Calculated properties

- Co in Fm-3m: GGA-PBE elastic stiffness coefficient c12 172.9 GPa, elastic stiffness coefficient c44 147.2 GPa, largest local magnetic moment (spin contribution) 1.686 μ_B, Hill-averaged Poisson ratio 0.290, longitudinal sound speed in the polycrystalline material 6.300 km s⁻¹, polycrystalline transverse sound velocity 3.424 km s⁻¹ [measured: C12 = 160 GPa (298 K), C44 = 92 GPa (298 K), Poisson's ratio = 0.337 (β (fcc), 298 K); Co (P63/mmc): transverse speed of sound = 3.04 km/s; Co (cubic close-packed (fcc), nanocrystalline, Fm-3m): ordered moment = 1.8 μB (film, 21.6 nm, for Co, 300 K, SQUID magnetometry); Co (hcp, P63/mmc): longitudinal speed of sound = 5730 m/s (293 K)]
- fcc nickel: GGA-PBE elastic stiffness coefficient c12 156.7 GPa, elastic stiffness coefficient c44 129.5 GPa, largest local magnetic moment (spin contribution) 0.669 μ_B, Hill-averaged Poisson ratio 0.292, longitudinal sound speed in the polycrystalline material 5.999 km s⁻¹, polycrystalline transverse sound velocity 3.250 km s⁻¹ [measured: C12 = 154.9 GPa (fcc, 298 K), C44 = 130.9 GPa (single crystal, 4 K, 10 MHz pulse-echo), ordered moment = 0.62 μB (for Ni, neutron scattering), Poisson's ratio = 0.3 (annealed), longitudinal speed of sound = 5.6 km/s (isotropic), transverse speed of sound = 2960 m/s (from measured elastic properties)]
- iron in Fm-3m, no. 225: GGA-PBEsol (remark: doubtful) elastic stiffness coefficient c12 198.0 GPa, largest local magnetic moment (spin contribution) 0.446 μ_B, Hill-averaged Poisson ratio 0.220, longitudinal sound speed in the polycrystalline material 7.610 km s⁻¹ [measured: Fe (phase not stated): longitudinal speed of sound = 5950 m/s (polycrystal, 293 K, isotropic, unbounded solid); Fe (α, bcc, Im-3m): Poisson's ratio = 0.28; Fe (γ, Fm-3m): ordered moment = 0.7 μB (for Fe, neutron diffraction)]